{"compound": "HfSnS4", "space_group": "Cmmm", "method": "HSE06 hybrid DFT", "remark": "doubtful: it includes the strain energy of another functional's geometry", "E_f [eV/atom]": -0.92}
{"compound": "TiNb2VN4", "space_group": "Pmm2", "method": "mBEEF", "E_f [eV/atom]": -1.28}
{"compound": "caesium tin iodide", "space_group": "I4/mcm", "method": "MACE-MPA-0 (machine-learned potential)", "E_f [eV/atom]": -1.11}
{"compound": "SrCaAuSb", "space_group": "F-43m", "method": "DFT-LDA", "E_f [eV/atom]": -0.94}
{"compound": "Al4NPAs2", "space_group": "Amm2", "method": "DFT (PBEsol)", "E_f [eV/atom]": -0.48}
{"compound": "Cu6SnWSe4S4", "space_group": "Imm2", "method": "r2SCAN+SOC", "E_f [eV/atom]": -0.44}
{"compound": "Ga5AlN6", "space_group": "Cmmm", "method": "DFT (PBEsol)", "E_f [eV/atom]": -0.35}
{"compound": "RbO3Br", "space_group": "R3m", "method": "r2SCAN meta-GGA", "E_f [eV/atom]": -0.74, "measured": "formation enthalpy = -367.3 kJ/mol (298.15 K, National Bureau of Standards evaluation of thermochemical measurements)"}
{"compound": "Ca3Sn2PbSe6", "space_group": "C2/m", "method": "optB86b-vdW", "remark": "doubtful: it includes the strain energy of another functional's geometry", "E_f [eV/atom]": -1.31}
{"compound": "caesium tribromide", "space_group": "P-1", "method": "r2SCAN meta-GGA", "E_f [eV/atom]": -1.20, "measured": "CsBr3 (Pnma): formation enthalpy = -432.6 kJ/mol (298.15 K, National Bureau of Standards evaluation of measurements)"}
{"compound": "BaAuSi", "space_group": "P-6m2", "method": "rev-vdW-DF2", "E_f [eV/atom]": -0.62}
{"compound": "Hf3MoRu2", "space_group": "P4/mmm", "method": "DFT (PBEsol)", "E_f [eV/atom]": -0.50}